Computed values

1. rock-salt barium sulphide: MACE-MPA-0 (machine-learned potential) volume per atom 33.8 Å³ per atom; vs experimental value: volume = 32.58 Å³/atom (diffraction)
2. GeMo₃Ta₃Zn (R3), +2.4% strain applied along the [0001] axis: PET-OMAD-S (machine-learned potential) volume per atom 15.8 Å³ per atom
3. Al₂GeO₆Zn (P3̄m1): PBE+D3(BJ) volume per atom 10.7 Å³ per atom
4. Zr4Hf3N7 (C2/m), +1% biaxial strain in the (001) plane: PBEsol volume per atom 11.7 Å³ per atom